First-principles data

| compound | space group | system | theory | remark | result | experiment |
|---|---|---|---|---|---|---|
| Sc₃NO₃ (0 1 0) | P2₁/m | 6.3 Å thick film | PBEsol | - | theoretical band gap 2.50 eV | - |
| ScAgPtO₄ | Imma | neutral vacancy on the Ag sublattice (V_Ag), relative to the pure elements, supercell of 28 atoms | LDA | doubtful: it includes the strain energy of another functional's geometry | defect formation energy 1.08 eV | - |
| Sr₂LaRh (11-20) | R3m | 10.4 Å thick film | r2SCAN | - | work function 2.49 eV | - |
| La₂AgZn₃Ga₄ | P-4m2 | - | PBEsol | - | density of states within about 0.4 eV of the Fermi level 0.368 states/eV per atom | - |
| ilmenite-type ZnSiO3 | R-3 | Sb substituting for Si, 1 in 8 | LDA | - | net spin moment of the cell 0.925 μB; largest spin moment on one atom 0.224 μB | - |
| BaPbSrCaTe4 | P2/m | - | r2SCAN | - | mean distance from Ba to its 6 nearest neighbours 3.410 Å; mean distance from Pb to its 6 nearest neighbours 3.385 Å | - |
| PdAu2In | P4/mmm | neutral Pd vacancy, 32-atom cell | HSE06 | - | density of states within about 0.4 eV of the Fermi level 0.318 states/eV per atom | - |
| ZnHgBa₄Cu₂O₈ | I4/mmm | - | PBEsol+D3(BJ) | - | density of states within about 0.4 eV of the Fermi level 0.101 states/eV per atom | - |
| Ag4Al5 | C2/m | neutral Al vacancy (next to 6 Ag and 6 Al), 27-atom cell | r2SCAN | - | mean outward shift of the defect site's first shell of neighbours -0.026 Å; largest shift of a host atom 0.125 Å | - |
| HfNb₂Mo | P4/mmm | - | r2SCAN | - | density of states within about 0.2 eV of the Fermi level 1.169 states/eV per atom; mean Fermi velocity 4.278 10⁵ m/s | - |
| Co₄ZnGa₃ (1 1 0) | P4/mmm | 6.0 Å thick film | PBEsol | - | net moment 0.23 μB per atom | - |
| Fe5Pt2PdNi2 | P4/mmm | (110) surface, 3.7 Å film | r2SCAN | - | density of states within about 0.2 eV of the Fermi level 0.764 states/eV per atom; spin polarisation near the Fermi level -65.57 %; largest spin moment on one atom 3.351 μB | - |
| Sr2Zn6Ga3 | P-62m | (10-10) surface, 6.7 Å film | PBEsol | - | work function 3.43 eV | - |
| Cs3Au2Br | P4/mmm | (110) surface, 11.9 Å film | vdW-DF2 | - | ionization potential 4.47 eV | - |
| Hf2CoNi6 | - | (001) film, about 12 Å thick (on the ordered crystal's own axes) | PBEsol | - | density of states within about 0.2 eV of the Fermi level 1.115 states/eV per atom; spin polarisation near the Fermi level -23.29 %; largest spin moment on one atom 0.719 μB | - |
| Hf3Pd2Al7 | C2/m | neutral Pd-on-Hf antisite (20-fold site), 36-atom cell, from the pure elements | PBEsol | doubtful: it relaxed to a cell whose proportions differ from the given one's by over 8% | defect formation energy 1.92 eV | - |
| Sr₃Cu₂Ge₃ (1 1 0) | Cmcm | 7.9 Å thick film | HSE06 | - | density of states within about 0.2 eV of the Fermi level 0.592 states/eV per atom | - |
| MgBi₂Te₄ | R-3m | two-dimensional crystal, 1 ML | GAM | - | mean electron mass 0.11 electron masses | - |
| Co₂Ni₂InSb | P-6m2 | neutral vacancy on the Ni sublattice (V_Ni) (next to 6 Co, 3 In and 2 Sb), supercell size: 36 atoms | r2SCAN | not the ground state | density of states within about 0.4 eV of the Fermi level 0.576 states/eV per atom; spin polarisation near the Fermi level -44.10 %; net spin moment of the cell 19.62 μB; largest spin moment on one atom 1.661 μB | - |
| tetragonal PbTiO₃ | P4mm | Pt incorporated on the Ti sublattice (Pt_Ti), 1 out of 6 | LDA | - | theoretical widest gap near the Fermi level 1.875 eV; theoretical gap between filled and empty levels 1.875 eV | - |
| Ba₂GeO₄ (0 0 1) | I4/mmm | 12.9 Å thick film | HSE06 | - | ionization potential 3.83 eV | - |
| Rh₂PdSb | I4/mmm | neutral vacancy on the Pd sublattice (V_Pd), relative to the pure elements, supercell of 32 atoms | PET-OMat-S (machine-learned potential) | - | defect formation energy 0.33 eV | - |
| Ti2TaMo6 | C2/m | - | r2SCAN | - | volume 15.9 Å³ per atom | - |
| ZnGeN2 | I-42d | (110) surface, 6.4 Å film | SOGGA | - | theoretical smallest direct gap 1.654 eV | bulk ZnGeN2 (Pna21): band gap 3.2 eV (powder, diffuse reflectance at room temperature) |
| wurtzite-stannite Cu₂HgGeS₄ | Pmn2₁ | - | SG4 | doubtful: it includes the strain energy of another functional's geometry | energy of formation -0.28 eV per atom | - |
| Ba₂Lu₂CuAgS₆ | Amm2 | - | r2SCAN | - | median energy of the optical transitions 6.089 eV | - |
| Ga₄Al₄As₆BiSb | Pm | - | PBEsol | - | energy of formation -0.23 eV per atom | - |
| wurtzite-stannite Cu₂CdSiSe₄ | - | Tl incorporated on the Cd sublattice (Tl_Cd), 1 out of 4 | r2SCAN | - | lattice constant a 8.142 Å; lattice constant b 6.793 Å; lattice constant c 6.590 Å; mean distance from the doped site to its 4 nearest neighbours 2.899 Å; change in volume per atom 1.642 % | - |
| Hf₂TaGe₆ (0 0 1) | C222 | 6.9 Å thick film | PBEsol | - | surface energy 1.79 J/m² | - |
| Cd₃Hg₂S₄Se (1 0 0) | I-4m2 | 8.3 Å thick film | LDA | - | ionization potential 5.70 eV | - |
| orthorhombic BaSi₂ | Pnma | Fe incorporated on the Si sublattice (Fe_Si) (site 1 of 3), 1 out of 32 | r2SCAN+rVV10 | - | net spin moment of the cell 4 μB; largest spin moment on one atom 2.974 μB | - |
| NiAs-type CoS (10-10) | P6₃/mmc | 11.4 Å thick film | HSE06 | - | density of states within about 0.2 eV of the Fermi level 0.224 states/eV per atom | - |